Calculated properties

DFT-PBEsol run on CuCd2Pt3 (space group P-3m1, No. 164), on the lattice of Pt3Ag2Cu (remark: without LO-TO splitting) finished: ω_max(Γ) = 251 cm⁻¹
DFT-r2SCAN run on Ni3Pt (space group R-3m, No. 166), +4.5% shear strain between [1-100] and [0001] (remark: without LO-TO splitting) finished: ω_max(Γ) = 271 cm⁻¹
PET-MAD-S 1.6 (machine-learned potential) run on wurtzite MgTe, -2% uniaxial strain along [11-20] (remark: without LO-TO splitting) finished: ω_max(Γ) = 281 cm⁻¹
DFT-HSE06 run on NbHf2C3 (space group P-3m1, No. 164), -0.8% uniaxial strain along [0001] (remark: without LO-TO splitting) finished: ω_max(Γ) = 675 cm⁻¹
DFT-r2SCAN run on GaInCu2Se4 (space group I-4, No. 82) (remark: without LO-TO splitting) finished: ω_max(Γ) = 309 cm⁻¹
DFT-PBEsol run on AlCuZr2 (space group Pmmm, No. 47) (remark: without LO-TO splitting) finished: ω_max(Γ) = 311 cm⁻¹
DFT-HSE06 run on RhSn2 (space group I4/mcm), +2% biaxial strain in the (001) plane, other dimensions held (remark: without LO-TO splitting) finished: ω_max(Γ) = 225 cm⁻¹
DFT-PBEsol run on Sn2CuNiCo (space group P3m1, No. 156), -1% biaxial strain in the (11-20) plane (remark: without LO-TO splitting) finished: ω_max(Γ) = 276 cm⁻¹
DFT (LDA) run on TiCoAl (space group I4mm) (remark: without LO-TO splitting) finished: ω_max(Γ) = 363 cm⁻¹
SevenNet-l3i5+D3(BJ) (machine-learned potential) run on alpha-HgS (remark: without LO-TO splitting) finished: ω_max(Γ) = 324 cm⁻¹ [measured: highest zone-centre phonon 347.6 cm⁻¹ (cinnabar, powder, Raman spectroscopy)]
DFT-PBEsol run on Ga3AlLa4 (space group Cm, No. 8) (remark: without LO-TO splitting) finished: ω_max(Γ) = 287 cm⁻¹
DFT-r2SCAN run on Au2AgZn (space group P4/mmm), at 6 GPa (remark: without LO-TO splitting) finished: ω_max(Γ) = 186 cm⁻¹
GFN1-xTB (tight binding) run on NiSi2 (space group Fm-3m), +1.2% biaxial strain in the (111) plane (remark: without LO-TO splitting) finished: ω_max(Γ) = 197 cm⁻¹
r²SCAN+D3(BJ) run on PtSSe (space group R-3m, No. 166), +5.4% shear strain between [1-100] and [0001] (remark: without LO-TO splitting) finished: ω_max(Γ) = 337 cm⁻¹
DFT-r2SCAN run on Cr4N (space group Cmmm, No. 65), at 5 GPa (remark: without LO-TO splitting) finished: ω_max(Γ) = 640 cm⁻¹
PET-OMAD-S (machine-learned potential) run on Zn2CdMgS4 (space group P-42m, No. 111), -2% biaxial strain in the (001) plane (remark: without LO-TO splitting) finished: ω_max(Γ) = 368 cm⁻¹
DFT-PBEsol run on SrNiCu2 (space group R-3m) (remark: without LO-TO splitting) finished: ω_max(Γ) = 258 cm⁻¹
DFT-r2SCAN run on AlAgS2 (space group R-3m, No. 166), -2.4% uniaxial strain along [1-100] (remark: without LO-TO splitting) finished: ω_max(Γ) = 470 cm⁻¹
PET-OMat-S (machine-learned potential) run on Ir2VW (space group P4/mmm, No. 123) (remark: without LO-TO splitting) finished: ω_max(Γ) = 272 cm⁻¹
DFT-r2SCAN run on Sn8HgZn3 (space group Pm-3m, No. 221) (remark: without LO-TO splitting) finished: ω_max(Γ) = 136 cm⁻¹
r²SCAN+rVV10 run on galena (PbS) (space group Fm-3m), +3% shear strain between [110] and [001] (remark: without LO-TO splitting) finished: ω_max(Γ) = 71 cm⁻¹ [measured: unstrained PbS (Fm-3m): highest zone-centre phonon 65.04 cm⁻¹ (300 K, zone-centre TO phonon)]
rev-vdW-DF2 run on SnHfS2Se2 (space group Pm, No. 6) (remark: without LO-TO splitting) finished: ω_max(Γ) = 305 cm⁻¹
DFT-HSE06 run on CuHgAs (space group P63mc) (remark: doubtful: it relaxed to a cell whose proportions differ from the given one's by over 8%; without LO-TO splitting) finished: ω_max(Γ) = 189 cm⁻¹
DFT-PBEsol run on Cs3PS3 (space group R3m), -1.5% uniaxial strain along [1-100] (remark: without LO-TO splitting) finished: ω_max(Γ) = 441 cm⁻¹
DFT-r2SCAN run on NbSi (space group Pnma, No. 62) (remark: without LO-TO splitting) finished: ω_max(Γ) = 442 cm⁻¹
DFT-PBEsol run on V2Mg2O7 (space group P-1, No. 2) (remark: without LO-TO splitting) finished: ω_max(Γ) = 1022 cm⁻¹
DFT-PBEsol run on InTl3K2Cl6 (space group C2, No. 5), on the lattice of K2Tl3InBr6 (remark: without LO-TO splitting) finished: ω_max(Γ) = 129 cm⁻¹
PET-MAD-S 1.6 (machine-learned potential) run on CsRbV2N4 (space group F-43m) (remark: without LO-TO splitting) finished: ω_max(Γ) = 1007 cm⁻¹
DFT-r2SCAN run on Au3HgTa4Zr4 (space group I4mm, No. 107) (remark: without LO-TO splitting) finished: ω_max(Γ) = 197 cm⁻¹
DFT-PBEsol run on Ba2CN2Br2 (space group C2/m, No. 12), -1% biaxial strain in the (001) plane (remark: without LO-TO splitting) finished: ω_max(Γ) = 1989 cm⁻¹
SevenNet-0 (machine-learned potential) run on Hf4CN (space group Cmmm, No. 65) (remark: without LO-TO splitting) finished: ω_max(Γ) = 497 cm⁻¹
r²SCAN+D3(BJ) run on Lu5N4 (space group R-3m, No. 166) (remark: without LO-TO splitting) finished: ω_max(Γ) = 562 cm⁻¹